Calculated properties

1. 2H-tungsten disulfide in P63/mmc, +1% uniaxial strain along [11-20]: rev-vdW-DF2 cell volume per atom 18.1 Å³/atom [expt.: unstrained WS2 (P63/mmc): volume 17.68 Å³/atom (diffraction)]
2. In2Cd3MgCa6 in I4mm: SevenNet-l3i5 (machine-learned potential) cell volume per atom 29.1 Å³/atom
3. AuK5As2 in R-3m: r2SCAN cell volume per atom 31.8 Å³/atom [expt.: AuK5As2 (P63/mmc): volume 34.15 Å³/atom (diffraction)]
4. Al2Co2Si in P-3m1: HISS cell volume per atom 12.3 Å³/atom